DFT results

DFT-PBEsol gives a sheet of NiBi2S2Te2 a DOS within ~0.2 eV of EF of 0.344 states/eV per atom, a spin polarization near EF of -12.12 % and a maximum site-projected spin moment of 1.024 μ_B.
MACE-MPA-0 (machine-learned potential) gives Al3NPAs (P3m1) (biaxially strained by +1% in the (0001) plane) a strain energy Es of 1.679 meV/atom and a mean in-plane stress (negative in compression) of 1.508 GPa.
DFT-PBEsol gives GaBP2 (P3m1) (biaxially strained by +0.8% in the (0001) plane) a strain along the (0001) plane normal of -0.207 %.
DFT-PBE gives Sr2MgB2O6 (C2/m) (-1.5% biaxial strain in the (010) plane) a calculated band gap of 4.74 eV. In the lab, unstrained Sr2MgB2O6 (C2/m) shows an optical gap of 7.21 eV (single crystal, UV cut-off edge in transmission).
HSE06@PBE gives KLi3H8N4 (I-4) (in the AgLi3H8N4 lattice) a calculated band gap of 4.31 eV.
EAM (force field) gives FePt2Ni5 (P4/mmm) (+1.5% biaxial strain parallel to (001), zero out-of-plane strain) a strain energy Es of 6.528 meV/atom and a mean in-plane stress (negative in compression) of 5.832 GPa.
DFT-PBE gives Zn4SSe3 (P4/mmm) an average volume per atom of 18.7 A^3/atom.
DFT-PBE predicts that HfTaSi2 (Pmmm) has a DOS within ~0.2 eV of EF of 0.496 states/eV per atom and an average Fermi velocity of 5.985 10⁵ m/s.